First-principles data

Nb$_2$CS$_2$ in R$\bar{3}$m, no. 166 was studied in rev-vdW-DF2, where its volume per atom equals 15.8 A^3/atom. As measured, it has a volume of 15.76 Å³/atom (diffraction).